First-principles data

1. TiCoGe (space group P-62m): MACE-MPA-0 (machine-learned potential) shear modulus (Hill average) 71.13 GPa, Young's modulus (Hill average) 188.7 GPa, elastic constant C11 248.8 GPa, elastic constant C12 122.4 GPa, elastic constant C13 157.8 GPa, elastic constant C33 263.8 GPa
2. Nb4Mn3Fe (space group Pmmm): TM density of states within about 0.2 eV of the Fermi level 0.587 states/eV per atom, spin polarisation near the Fermi level 45.31 %, largest spin moment on one atom 1.073 μB
3. C10H4N4S4 (space group P21/c), at 2 GPa: HSE06+D3 lattice constant a 5.595 Å, lattice constant b 5.727 Å, lattice constant c 16.55 Å, density 1.968 g/cm³, mean distance to the nearest neighbour 1.301 Å, shortest distance from C to its first shell of neighbours 1.077 Å [experiment: C10H4N4S4 (P21/c): a = 5.814, b = 5.81, c = 17.366 Å (single crystal, 291 K, single-crystal X-ray diffraction, on the paper's own axes)]
4. TiPt2S3Se3 (space group P3m1), +1.6% (0001) biaxial strain: rev-vdW-DF2 volume 20.4 Å³ per atom
5. ordered PbCd2Se1.5Te1.5 (space group Cm), at 4.5 GPa: r2SCAN calculated band gap 0.80 eV
6. Nb3WMo4 (space group P4/mmm): PBEsol density of states within about 0.2 eV of the Fermi level 0.524 states/eV per atom, shear modulus (Hill average) 98.53 GPa, Young's modulus (Hill average) 261.0 GPa, elastic constant C11 434.3 GPa, elastic constant C12 161.1 GPa, elastic constant C13 153.4 GPa
7. MoCr3Al2C2 (space group P3m1), +1% (10-10) biaxial strain, out-of-plane dimension fixed: r2SCAN density of states within about 0.2 eV of the Fermi level 0.706 states/eV per atom, energy relative to the unstrained cell 3.587 meV/atom, mean in-plane stress, positive in tension 4.786 GPa
8. RuRh2Al3 (space group P4/mmm): r2SCAN volume 13.2 Å³ per atom